DFT results

Formula & Symmetry & Case & Method & Remark & Result & experiment \\
\hline
HgGa₂Se₃Te & #1 & neutral selenium-on-mercury antisite defect, supercell of 35 atoms & DFT-r2SCAN & - & calculated width of the largest electronic gap close to EF 1.214 eV; calculated energy gap between occupied and unoccupied states 1.214 eV & - \\
Na₂LaTlI₆ & #146 & neutral lanthanum-on-sodium antisite defect (site 2 of 2), supercell of 30 atoms & DFT-HSE06 & - & calculated width of the largest electronic gap close to EF 2.911 eV; calculated energy gap between occupied and unoccupied states 0.456 eV & - \\
Bi₅SbSe₃Te₆ & - & two-dimensional crystal & DFT (LDA) & - & calculated width of the largest electronic gap close to EF 0.616 eV; calculated energy gap between occupied and unoccupied states 0.616 eV & - \\
LaLuNb₂O₈ & #3 & neutral lithium interstitial, supercell of 24 atoms & DFT-HSE06 & - & calculated width of the largest electronic gap close to EF 4.411 eV; calculated energy gap between occupied and unoccupied states 0.000 eV; total spin moment ms of the cell 1 Bohr magnetons; max. atomic spin moment ms 0.219 Bohr magnetons & - \\
scheelite LuVO₄ & - & germanium on the vanadium site, 1 in every 4 substituted & r2SCAN+D3(BJ)-ATM & - & calculated width of the largest electronic gap close to EF 2.771 eV; calculated energy gap between occupied and unoccupied states 0.000 eV & undoped LuVO4 (I41/amd): band gap 3.8 eV (single crystal) \\
Mg2SiO4 & I-42d & Se substituting for O, 1 in 24 & HISS & - & calculated width of the largest electronic gap close to EF 5.101 eV; calculated energy gap between occupied and unoccupied states 5.101 eV & undoped Mg2SiO4 (forsterite, olivine, Pnma): band gap 8.8 eV (approximate) \\
Rb₂PdH₆ & #225 & - & DFT-HSE06 & - & calculated width of the largest electronic gap close to EF 4.500 eV; calculated energy gap between occupied and unoccupied states 4.500 eV & - \\
NaLiSiH₆ & #149 & neutral sodium-on-lithium antisite defect, supercell of 72 atoms & evGW@r2SCAN & - & calculated width of the largest electronic gap close to EF 5.692 eV; calculated energy gap between occupied and unoccupied states 5.692 eV & - \\
spinel MnO₂ & - & iron on the manganese site, 1 in every 8 substituted & r2SCANh & not the ground state & calculated width of the largest electronic gap close to EF 1.951 eV; calculated energy gap between occupied and unoccupied states 1.951 eV; total spin moment ms of the cell 23 Bohr magnetons; max. atomic spin moment ms 2.760 Bohr magnetons & undoped MnO2 (P42/mnm): band gap 0.26 eV (powder) \\
ZnIn₂SnO₆ & #146 & neutral zinc-on-indium antisite defect (site 1 of 2), supercell of 40 atoms & HISS & - & calculated width of the largest electronic gap close to EF 3.378 eV; calculated energy gap between occupied and unoccupied states 0.000 eV; total spin moment ms of the cell 1 Bohr magnetons; max. atomic spin moment ms 0.157 Bohr magnetons & - \\
3R-GaSe & - & tungsten on the selenium site (site 1 of 2), 1 in every 14 substituted & DFT-HSE06 & doubtful: the moment doesn't fit the electron count, so bands are partly filled on this k-mesh & calculated width of the largest electronic gap close to EF 0.921 eV; calculated energy gap between occupied and unoccupied states 0.000 eV; total spin moment ms of the cell 2.25 Bohr magnetons; max. atomic spin moment ms 1.797 Bohr magnetons & undoped GaSe (R3m): band gap 2.1 eV (Photoluminescence) \\
Mo4S5Se3 & P3m1 & - & r2SCANh & - & calculated width of the largest electronic gap close to EF 0.571 eV; calculated energy gap between occupied and unoccupied states 0.571 eV & - \\